Calculated properties

DFT (r2SCAN) predicts that the (100) facet of In<sub>5</sub>Pt (I4/mcm) (3.5 Å slab) has a work function of 4.0 eV.
B1WC gives scheelite-type yttrium vanadate a calculated widest gap near the Fermi level of 4.242 eV and a calculated gap between filled and empty levels of 4.242 eV. In the lab, YVO4 (zircon, I41/amd) shows a band gap of 3.8 eV (single crystal, optical absorption and reflectance).
r²SCAN+SOC predicts that a neutral Pt monovacancy (VPt) (site 2 of 3) in Pt<sub>4</sub>La<sub>2</sub>GeSi<sub>3</sub> (P-4m2) (supercell size: 30 atoms) has a density of states within about 0.4 eV of the Fermi level of 0.433 states/eV per atom.
vdW-DF2 gives substitutional Sb on the Zn site (SbZn) (site 1 of 5) in Zn<sub>5</sub>MgSSe<sub>5</sub> (Cm) (sublattice concentration 1/15) (remark: doubtful: it includes the strain energy of another functional's geometry) a substitution energy of 2.8 eV.